First-principles data

Crystal & Space group & Case & Theory & Remark & Result & lab value \\
\hline
CuHf & Pm-3m & - & LDA & - & average electron speed at the Fermi level 2.756 10⁵ m/s; largest on-site spin moment 0.000 Bohr magnetons & - \\
P2TeSe & R-3m & - & optB88-vdW & doubtful & average electron speed at the Fermi level 12.37 10⁵ m/s & - \\
ZnIn & Pmma & on the lattice of MgZn & GGA-PBE & doubtful & average electron speed at the Fermi level 13.34 10⁵ m/s & - \\
Heusler FeCo2Ge & - & - & GGA-PBE & - & average electron speed at the Fermi level 2.905 10⁵ m/s; largest on-site spin moment 2.818 Bohr magnetons & - \\
L12 Ni3Pt & - & - & vdW-DF2 & doubtful & average electron speed at the Fermi level 2.188 10⁵ m/s & - \\
PdCrO2 & R-3m & - & LDA & not the ground state & average electron speed at the Fermi level 2.048 10⁵ m/s; largest on-site spin moment 2.565 Bohr magnetons & ordered moment = 2.2 μB (for Cr, at 2 K, by neutron diffraction, on a single crystal) \\
MoNbN2 & P4/mmm & - & GGA-PBEsol & doubtful & average electron speed at the Fermi level 5.582 10⁵ m/s & - \\
FeCoAgPb & F-43m & at 3 GPa & GGA-PBEsol & - & average electron speed at the Fermi level 3.151 10⁵ m/s; largest on-site spin moment 2.846 Bohr magnetons & - \\
MnCoPtPd & Pmmm & - & GGA-PBEsol & - & average electron speed at the Fermi level 2.684 10⁵ m/s; spin polarization near the Fermi level -18.33 %; largest on-site spin moment 3.330 Bohr magnetons & - \\
InGaNSb & R3m & +2.4% biaxial strain in the (0001) plane & GGA-PBE & doubtful & average electron speed at the Fermi level 4.120 10⁵ m/s & - \\
NaSn3 & Pm-3m & +2.4% uniaxial strain along [001] & PW91 & doubtful & average electron speed at the Fermi level 6.926 10⁵ m/s & - \\
PbSiGe2 & P3m1 & -0.75% biaxial strain in the (0001) plane & LDA & doubtful & average electron speed at the Fermi level 4.849 10⁵ m/s & - \\